Calculated properties

At the PBEsol level, BiFeO₃ [R3m] shows an average DOS within approximately ±0.2 eV of the Fermi level of 0.558 states/eV per atom, a spin polarisation near the Fermi level of -59.48 % and a largest atomic spin magnetic moment of 2.843 μ_B. Measurements on BiFeO3 (rhombohedrally distorted perovskite, R3c) find an ordered moment of 4.11 μB (single crystal, for Fe).
According to r2SCAN, Co₂Ir₃RhRu₄ [C2] has an average DOS within approximately ±0.2 eV of the Fermi level of 0.962 states/eV per atom, a spin polarisation near the Fermi level of -8.96 % and a largest atomic spin magnetic moment of 1.663 μ_B.
According to HSE06, RhRuTi₄ [P4/mmm] has an average DOS within approximately ±0.2 eV of the Fermi level of 0.477 states/eV per atom.
According to HSE06, NiP₂Si [P-4m2] (+1% biaxial strain parallel to (001), zero out-of-plane strain) has an average DOS within approximately ±0.2 eV of the Fermi level of 0.243 states/eV per atom and an average vF of 7.690 10⁵ m/s.
According to LDA, Cr₂NiPt₅ [I4/mmm] has an average DOS within approximately ±0.2 eV of the Fermi level of 1.316 states/eV per atom, a spin polarisation near the Fermi level of 62.49 % and a largest atomic spin magnetic moment of 2.586 μ_B.
According to SCAN, MoRu₂Zn [Fm-3m] has an average DOS within approximately ±0.2 eV of the Fermi level of 0.175 states/eV per atom and an average vF of 4.698 10⁵ m/s.
According to r2SCAN, Pt2Ni3Al5 [P2/m] (+2.4% uniaxial strain along [001]) has an average DOS within approximately ±0.2 eV of the Fermi level of 0.344 states/eV per atom, an E_strain of 2.777 meV atom⁻¹ and an applied uniaxial stress (σ > 0 for tension) of 2.578 GPa.
According to HSE06+D3(BJ), F₄Nb [I4/mmm] has an average DOS within approximately ±0.2 eV of the Fermi level of 0.260 states/eV per atom.
At the PBEsol level, Co₂Ni₃Pt₂ [R-3m] (uniaxial [1-100] strain of -3.6%, laterally clamped) shows an average DOS within approximately ±0.2 eV of the Fermi level of 1.211 states/eV per atom, a spin polarisation near the Fermi level of -71.98 %, a largest atomic spin magnetic moment of 1.786 μ_B, an E_strain of 24.10 meV atom⁻¹ and an applied uniaxial stress (σ > 0 for tension) of -18.98 GPa.
According to mBEEF, MoS₆TaW [Cm] has an average DOS within approximately ±0.2 eV of the Fermi level of 0.299 states/eV per atom.
According to PBEsol, InIrTaTc [P4₂/mmc] has an average DOS within approximately ±0.2 eV of the Fermi level of 0.156 states/eV per atom.
According to rev-vdW-DF2, Hf₂Te₆Ti [C2/m] (under biaxial strain of +1% in the (100) plane) has an average DOS within approximately ±0.2 eV of the Fermi level of 0.351 states/eV per atom, an E_strain of 0.707 meV atom⁻¹ and a mean in-plane stress σ∥ (positive = tensile) of 0.396 GPa.
According to WC, HfZrSi2 [P4/mmm] (+1% uniaxial strain along [100]) has an average DOS within approximately ±0.2 eV of the Fermi level of 0.253 states/eV per atom and an average vF of 3.806 10⁵ m/s.
At the mBEEF level, Cr4FeIr4 [Imm2] (remark: doubtful: the average over energy may be far from the value at the Fermi level itself, and can even change the other way) shows an average DOS within approximately ±0.2 eV of the Fermi level of 1.111 states/eV per atom.
According to LDA, Al₅Co₂Cu₂Rh [C2/m] has an average DOS within approximately ±0.2 eV of the Fermi level of 0.472 states/eV per atom.
At the PBEsol level, AsGa₂In₂Sb₃ [R-3m] (uniaxial [0001] strain of -2.25%, laterally clamped) (remark: doubtful) shows an average DOS within approximately ±0.2 eV of the Fermi level of 0.570 states/eV per atom.